triclinic AgHg2AlSe2S2 (P1) by HSE06 → theoretical Eg (direct) 1.287 eV
orthorhombic HgO, uniaxial [100] strain of +1.5% by HSE06@PBE → theoretical Eg (direct) 2.556 eV
monoclinic Hf2NbVO8F2 (Cm) by r2SCANh → theoretical Eg (direct) 4.383 eV
monoclinic C6H3Cl3 (C2/c), biaxially strained by -0.8% in the (001) plane by GW (G0W0 from r2SCAN) → theoretical Eg (direct) 6.383 eV
Ba2ZnS3 (Pnma), -0.8% biaxial strain in the (001) plane by HSE06 → theoretical Eg (direct) 2.958 eV, directionally averaged hole effective mass (harmonic mean) 0.735 m_e, strain energy Es 0.916 meV per atom, average of the two in-plane principal stresses (tension taken as positive) -0.686 GPa; vs experiment: unstrained Ba2ZnS3 (Pnma): band gap = 3.18 eV (powder, optical absorption spectrum)
YGa2AlN4 (I-4) by DD-RSH-CAM → theoretical Eg (direct) 4.039 eV
perovskite YScO3, -3% [001] uniaxial strain, lateral dimensions fixed by LDA → theoretical Eg (direct) 4.528 eV
rhombohedral InAl3BP5 (R3m) by HSE06 → theoretical Eg (direct) 1.080 eV, median of the optical transition energies 5.680 eV
trigonal Ba3ZrTi2O9 (P-3m1) by r²SCAN → theoretical Eg (direct) 2.767 eV
orthorhombic Pb3SnSeTe2S (Pmm2) by GW (G0W0 from HSE06) (remark: doubtful: the k-points may have missed a band edge, or a crossing of bands) → theoretical Eg (direct) 0.605 eV
tetragonal TeO3 (P-421c) by HSE06+D3(BJ) → theoretical Eg (direct) 1.853 eV
CH3N3O2S (P-1), at 1 GPa by RS-DDH → theoretical Eg (direct) 7.570 eV
trigonal CaZn2O3 (P3m1), at a pressure of 3 GPa by LDA → theoretical Eg (direct) 1.263 eV
monoclinic ordered Hf0.5Zr0.5Mo2O8 (C2), biaxially strained by +1% in the (001) plane by evGW0@r2SCAN → theoretical Eg (direct) 4.960 eV, median of the optical transition energies 8.921 eV
tetragonal CuAuAl2Se4 (I-4), at a pressure of 2 GPa by LMBJ → theoretical Eg (direct) 1.502 eV
rhombohedral MgZn6Se5Te2 (R3m), (0001)-plane biaxial strain: +1.6%, cell clamped out of plane by PBEsol → theoretical Eg (direct) 0.222 eV
monoclinic C4H5N2O3P (P21/c), at a pressure of 1 GPa by r2SCAN+D3(BJ) → theoretical Eg (direct) 2.659 eV
trigonal CdZn2O3 (P3m1), keeping the MgZn2O3 lattice by AM05 (remark: doubtful: the gap is so narrow that the bands may be crossed or inverted) → theoretical Eg (direct) 0.033 eV
tetragonal CdPb4SSe4 (I4/m) by HSE06 → theoretical Eg (direct) 1.431 eV
orthorhombic Ga4NP2As (Pmm2) by HSE06 (remark: doubtful) → theoretical Eg (direct) 0.426 eV
rhombohedral SiI3 (R-3) by revPBE0 → theoretical Eg (direct) 4.813 eV
orthorhombic V2O5 (Pbam) by PBEsol (remark: doubtful: it relaxed to a cell whose proportions differ from the given one's by over 8%) → theoretical Eg (direct) 1.180 eV; vs experiment: V2O5 (Pmmn): smallest direct gap = 2.3 eV (powder, diffuse reflectance)
trigonal Lu3Cu3SeS5 (P31m), applied [1-100]–[11-20] shear of +4.5% by HSE06 → theoretical Eg (direct) 2.897 eV, directionally averaged hole effective mass (harmonic mean) 0.549 m_e, strain energy Es 5.692 meV per atom, tangential stress 1.984 GPa
ScAlN2 (R-3m) by TPSS → theoretical Eg (direct) 2.591 eV
trigonal TlGaSSe (P3m1) by LDA → theoretical Eg (direct) 0.212 eV
tetragonal ordered Mg0.5Cd0.5SiAs2 (I-4) by HSE06 → theoretical Eg (direct) 1.945 eV
trigonal LaScCu2O4 (P-3m1) by HSE06 → theoretical Eg (direct) 3.679 eV, GH 29.93 GPa, Young's modulus (Voigt–Reuss–Hill average) 82.85 GPa, c11 159.0 GPa, c12 78.84 GPa, c13 90.49 GPa
hexagonal ScIn3C3 (P63/mmc), keeping the ScGa3C3 lattice by HSE06 → theoretical Eg (direct) 1.580 eV, directionally averaged hole effective mass (harmonic mean) 0.293 m_e
C6H4ClNO (P21), +2% biaxial strain in the (100) plane, other dimensions held by HSE06+D3(BJ) → theoretical Eg (direct) 2.225 eV
triclinic ordered NaAl0.5Ga0.5S0.5Se1.5 (P1) by WC → theoretical Eg (direct) 2.378 eV
monoclinic Ba2Bi2O5 (P21/c), +1.5% [010] uniaxial strain, lateral dimensions fixed by r2SCANh → theoretical Eg (direct) 3.037 eV
orthorhombic C2N2S3 (Pnma) by GW (G0W0 from PBEsol) → theoretical Eg (direct) 5.083 eV